Q: What does HSE give for NaLiAg2I4 [P2/m]?
A: The theoretical least direct gap is 1.93 eV.

Q: What does HSE give for CdHfO3 (cadmium hafnate) [R-3]?
A: The theoretical least direct gap is 4.73 eV, the density is 8.54 g/cm³ and the energy above competing phases is 9 meV/atom.

Task: estimate the HSE result for Cs2MgAs2 [Ibam].
Answer: theoretical least direct gap 1.10 eV

Q: What does PBE0 give for PbLuAgF6 [Imm2]?
A: The theoretical least direct gap is 5.91 eV, the theoretical band gap with spin-orbit coupling is 5.63 eV, the density is 7.30 g/cm³ and the energy above competing phases is 21 meV/atom.

Q: What does HSEsol give for Cs2AgBiBr6 (CABB) [C2]?
A: The theoretical least direct gap is 1.62 eV, the density is 4.93 g/cm³ and the energy above competing phases is 19 meV/atom.
When Cs2AgBiBr6 (Fm-3m) is measured, the smallest direct gap is 2.5 eV (film, optical absorption).

Q: What does HSE give for CaHfN2 [I41/amd]?
A: The theoretical least direct gap is 1.08 eV, the density is 7.95 g/cm³ and the energy above competing phases is 117 meV/atom.

Q: What does HSE give for KCrSe [P4/nmm]?
A: The theoretical least direct gap is 0.42 eV.

Q: What does HSEsol give for KNbSe2 [P63/mmc]?
A: The theoretical least direct gap is 1.54 eV and the density is 5.49 g/cm³.

Q: What does HSEsol give for K2Li2TiSe4 [I-42m]?
A: The theoretical least direct gap is 3.44 eV, the density is 2.64 g/cm³ and the energy above competing phases is 30 meV/atom.

Q: What does HSE give for cubic perovskite cesium trichlorostannate?
A: The theoretical least direct gap is 1.14 eV.
Experimentally, it has a band gap of 2.83 eV (cubic perovskite, powder, 300 K, UV-visible diffuse reflectance).

Task: estimate the HSE result for LiCuPaO4 [Imma].
Answer: theoretical least direct gap 4.01 eV

Q: What does r2SCAN+rVV10 give for Ba2Mn2Sb2O [P63/mmc]?
A: The theoretical least direct gap is 1.06 eV.

Task: estimate the HSE result for LaYNb2O8 [I-4].
Answer: theoretical least direct gap 5.61 eV

Task: estimate the r2SCAN+D4 result for H4SeO3Cl2 [P1].
Answer: theoretical least direct gap 3.32 eV

Task: estimate the HSE result for alpha-Si3N4 [P31c].
Answer: theoretical least direct gap 6.20 eV
In experiments on it, the optical gap is 5.6 eV (powder, diffuse reflectance edge).

Task: estimate the HSE result for Cs8Se3 [Pm-3m].
Answer: theoretical least direct gap 0.61 eV